Simulation summary

Crystal	Space group	System	measured	Method	Remark	Result
MoSn2S2Se4	C2/m, No. 12	-	-	LDA	doubtful: it includes the strain energy of another functional's geometry	ΔH_f -0.39 eV per atom
TlTeS	P21/c, No. 14	-	-	PET-OMAD-S (machine-learned potential)	-	compression modulus 31 GPa
ordered Ga0.5Al0.5P0.5As0.5	Pmm2, No. 25	biaxially strained by +0.75% in the (100) plane	-	HSE06	-	calculated bandgap 1.85 eV
CaCu2Zn3O6	P31m, No. 157	-	-	r2SCAN	-	S-wave velocity of the polycrystalline material 1.741 km s⁻¹; Debye temperature from elastic constants 254.8 K
C8H10BrNO	P-1, No. 2	-	volume 10.09 Å³/atom (295 K, diffraction)	rVV10	-	cell volume per atom 9.6 Å3/atom
InGa4P3Bi2	R3m, No. 160	-	-	r2SCAN	-	mean density of states in a window of roughly ±0.2 eV centred on E_F 0.076 states/eV per atom
CS2	P42/mnm, No. 136	biaxially strained by +0.75% in the (001) plane	-	LDA	-	effective mass of electrons 0.83 m_e
Be3HgS4	P-43m, No. 215	-	-	SevenNet-0 (machine-learned potential)	-	v_L (polycrystal) 5.080 km s⁻¹; S-wave velocity of the polycrystalline material 2.554 km s⁻¹; Debye temperature from elastic constants 328.9 K
Hf2SnS5Se	P3m1	-	-	rev-vdW-DF2	-	ΔH_f -1.26 eV per atom
AgZn2GaO4	Ama2	-	-	r2SCAN	-	ΔE relative to the I-42m configuration 46.38 meV atom⁻¹
Hf6MnAsP	P-6, No. 174	ferromagnetic order	-	PBEsol	-	cell volume per atom 17.8 Å3/atom
Nd2MnO4	I4/mmm, No. 139	at the lattice parameters of Nd2CuO4	-	PBEsol	doubtful	max. atomic spin moment m_s 2.792 μ_B
CsH	Pm-3m, No. 221	biaxially strained by +3% in the (111) plane	unstrained CsH (Fm-3m): volume 32.40 Å³/atom (diffraction)	LDA	-	cell volume per atom 25.0 Å3/atom
NaTiPO5	C2/c, No. 15	-	-	SevenNet-0+D3(BJ) (machine-learned potential)	-	Voigt–Reuss–Hill shear modulus 53.22 GPa; isotropic Young's modulus in the Voigt–Reuss–Hill (VRH) scheme 134.3 GPa; Voigt-Reuss-Hill Poisson ratio ν_VRH 0.262; v_L (polycrystal) 7.023 km s⁻¹; S-wave velocity of the polycrystalline material 3.990 km s⁻¹; Debye temperature from elastic constants 588.7 K
MgTaCu4	F-43m	-	-	SCAN+rVV10	-	mean density of states in a window of roughly ±0.2 eV centred on E_F 0.598 states/eV per atom
ordered Hf0.25Zr0.75S0.25Te1.75	P3m1, No. 156	3 GPa	-	MGGAC	-	mean density of states in a window of roughly ±0.4 eV centred on E_F 0.234 states/eV per atom